Rb2LuSi4O10F (P21/m): theory against experiment

Volume
- calculated, r²SCAN: 15.25 Å³/atom
- measured: 15.16 Å³/atom (298 K, diffraction)